Computed values

When Al₃GaPBi₂Sb (space group Cm, No. 8) is calculated with PBEsol+D3 (remark: doubtful: it includes the strain energy of another functional's geometry), the energy of mixing from Ga4PBi2Sb and Al4PBi2Sb in the I-42m structure is 2.636 meV/atom. We ran DFT-PBEsol on the (1 0 0) surface plane of yttrium silver telluride (YAgTe₂) (space group P-42₁m, No. 113) (17.3 Å film) and found that its surface energy is 0.52 J/m². When a neutral Ti-site vacancy (V(Ti)) (next to 6 N) in Ti₃CN₂ (space group P-3m1, No. 164) (24-atom cell, from the pure elements) is calculated with DFT-r2SCAN, the formation energy is 3.99 eV. When a (11-20)-cut slab of mercury cadmium selenide (HgCdSe₂) (about 9 Å thick, with Te for the outermost Se) is calculated with HSE03, the ionization potential is 5.79 eV. We ran r2SCAN+D3(BJ) on a freestanding sheet of BiSbSTe₂ (space group R3m, No. 160) (2 layers) (remark: doubtful) and found that its ionization potential is 6.05 eV. We ran DFT-PBEsol on TaNbN (space group P31m) and found that its density of states within about 0.4 eV of the Fermi level is 0.396 states/eV per atom. We ran DFT-PBE on the (1 0 0) surface plane of rutile GeO₂ (space group P4₂/mnm, No. 136) (6.6 Å film) and found that its computed smallest direct gap is 2.348 eV. As measured, bulk GeO2 (rutile, P42/mnm) has a band gap of 4.68 eV. We ran DFT-PBEsol on a neutral N-site vacancy (V(N)) (next to 2 Ge and 1 Si) in Ge₃Si₃N₈ (space group R3, No. 146) (28-atom cell, from the pure elements) (remark: doubtful) and found that its formation energy is 3.41 eV. When NaBiO2 (space group C2/c) is calculated with PET-OMAD-S+D3(BJ) (machine-learned potential), the volume is 14.5 Å³ per atom. In experiments on it, the volume is 15.60 Å³/atom (diffraction). When Pd substituting for Zn in Li2CdZnP2 (space group R3m) (under +2% of biaxial strain in the (0001) plane ({111} on the underlying cubic axes), 1 in 4) is calculated with DFT-PBEsol, the lattice constant a is 4.227 Å, the lattice constant c is 20.07 Å, the mean distance from the doped site to its 4 nearest neighbours is 2.483 Å and the change in volume per atom is -0.503 %. When neutral antisite Ga on the vanadium sublattice (Ga(V)) in magnesium gallium vanadium phosphide (Mg₂GaVP₄) (space group I-4, No. 82) (32-atom cell) is calculated with DFT-PBEsol (remark: doubtful: the moment doesn't fit the electron count, so bands are partly filled on this k-mesh), the net spin moment of the cell is 1.224 μB and the largest spin moment on one atom is 0.077 μB. When the (1 0 0) surface plane of rubidium lithium sulfide (RbLiS) (space group P4/nmm, No. 129) (6.5 Å film) is calculated with DFT-PBE (remark: doubtful: it includes the strain energy of another functional's geometry), the surface energy is 0.42 J/m². We ran r2SCAN+rVV10 on the (1 0 0) surface plane of Nb₂Mo₃ intermetallic (space group C2/m, No. 12) (6.5 Å film) and found that its computed band gap is 0.00 eV. When the (0 0 1) surface plane of calcium vanadium nitride (Ca₂VN₃) (space group C2/c, No. 15) (11.5 Å film) is calculated with DFT-r2SCAN, the surface energy is 1.20 J/m². When neutral antisite Ta on the vanadium sublattice (Ta(V)) in tantalum niobium vanadium nitride (TaNbVN₃) (space group P3m1, No. 156) (24-atom cell) is calculated with DFT-PBE, the density of states within about 0.4 eV of the Fermi level is 0.127 states/eV per atom. We ran SCAN on BaGe5 (space group Imma) and found that its density of states within about 0.4 eV of the Fermi level is 0.260 states/eV per atom. When the (1 1 0) surface plane of Mn₂ZnAl intermetallic (space group P4/mmm, No. 123) (3.9 Å film) is calculated with DFT-PBEsol, the net magnetic moment is 1.76 μB per atom. We ran HSE06@PBE on the (11-20) surface plane of magnesium mercury zinc sulfide (MgHgZnS₃) (space group P3m1, No. 156) (4.0 Å film) and found that its electron affinity is 3.23 eV. We ran r2SCAN+rVV10 on Ga₄Te₂SeS (space group P3m1, No. 156) (remark: doubtful: it includes the strain energy of another functional's geometry) and found that its formation energy is -0.52 eV per atom. When a neutral S-site vacancy (V(S)) in wurtzite CdS (36-atom cell) is calculated with DFT-HSE06, the computed widest gap near the Fermi level is 2.610 eV and the computed gap between filled and empty levels is 2.610 eV. Measurements on undoped CdS (wurtzite, P63mc) find a band gap of 2.42 eV (at Γ). We ran PET-MAD-S 1.6 (machine-learned potential) on indium gallium aluminum phosphide (In₂GaAlP₄) (space group Cm, No. 8) and found that its volume is 22.9 Å³ per atom. When Mg4CdS5 (space group R3m) is calculated with DFT-PBE, the lattice constant a is 4.062 Å and the lattice constant c is 49.72 Å. We ran r2SCAN+D3(BJ) on a freestanding sheet of gallium sulfide (GaS) (space group R-3m, No. 166) (2 layers) and found that its electron affinity is 3.63 eV. When the (010) surface of Mg4ZnO5 (space group Immm) (6.3 Å film) is calculated with DFT-r2SCAN, the ionization potential is 5.06 eV. We ran HSEsol on Cu₄BrCl₃ (space group P-43m, No. 215) (remark: doubtful: it includes the strain energy of another functional's geometry) and found that its energy of mixing from CuCl and CuBr in the F-43m structure is 3.361 meV/atom. When the (0 1 0) surface plane of zirconium titanium silicide (ZrTiSi₂) (space group Pmc2₁, No. 26) (15.5 Å film) is calculated with DFT-PBEsol, the density of states within about 0.2 eV of the Fermi level is 0.632 states/eV per atom. When the (1 1 0) surface plane of zinc-blende SiGe (5.9 Å film, hydrogen-capped) is calculated with DFT-PBEsol, the distance between the film's outermost nuclei other than H is 3.876 Å and the shortest distance between two atoms other than H is 2.390 Å. We ran DFT-PBE on the (1 1 0) surface plane of cubic BAs (space group F-43m, No. 216) (20.4 Å film) and found that its surface energy is 1.46 J/m². When a neutral Ba-site vacancy (V(Ba)) in barium lanthanum tantalum oxide (Ba₂LaTaO₆) (space group R-3, No. 148) (40-atom cell, from the pure elements) is calculated with MACE-MPA-0 (machine-learned potential), the formation energy is 6.17 eV. We ran BLYP on P on the O site (P(O)) in BaTi₂As₂O (space group P4/mmm, No. 123) (1 in 4) and found that its density of states within about 0.4 eV of the Fermi level is 0.691 states/eV per atom. We ran SCAN on the (010) surface of Cu2SnS3 (space group Cc) (17.1 Å film) and found that its ionization potential is 5.08 eV. In experiments on Cu2SnS3 (Cc), the ionisation energy is 5.18 eV (powder, photoemission yield spectroscopy). When the (0 1 0) surface plane of hafnium zirconium oxide (HfZrO₄) (space group P2₁/m, No. 11) (5.4 Å film) is calculated with DFT-PBEsol, the electron affinity is 2.79 eV.